Simulation summary

NaAuTe4 in P2/c, No. 13, pressurized to 2 GPa / GGA-PBE / volume 30.6 Å³/atom
Cd2CaPbO4 in P4/mmm, No. 123 / GGA-PBE / volume 15.9 Å³/atom
Cu3NbLi4O8 in C2/m, No. 12 / SevenNet-l3i5 (machine-learned potential) / volume 9.9 Å³/atom
NiPtGe2 in Pmc2_1, No. 26, +2% uniaxial deformation along [001] / GGA-PBE / volume 15.4 Å³/atom
V2Mo2Ge3Si5 in Amm2 / MACE-MPA-0 (machine-learned potential) / volume 13.8 Å³/atom
HgCdBr4 in P-4m2, No. 115, (001)-plane biaxial strain: +1.5% / PBE+D3 / volume 33.9 Å³/atom
MgCaSeTe in R3m, No. 160 / revPBE+D3(BJ) / volume 25.2 Å³/atom
rock-salt SnSe in Fm-3m, +1.5% uniaxial strain along [001] / GGA-PBE / volume 28.1 Å³/atom [observed: unstrained SnSe (Fm-3m): volume = 27.27 Å³/atom (diffraction)]